Compound & Symmetry & Case & measured & Method & Theoretical band gap [eV] \\
\hline
trigonal ordered Al$_{0.5}$Ga$_{0.5}$N & P3m1, No. 156 & at a pressure of 3 GPa & - & DFT-r2SCAN & 3.49 \\
tetragonal BaN$_2$Zr & I-42d, No. 122 & - & BaN2Zr (P4/nmm): band gap = 1.97 eV (polycrystal, optical absorption edge) & DFT-HSE06 & 3.17 \\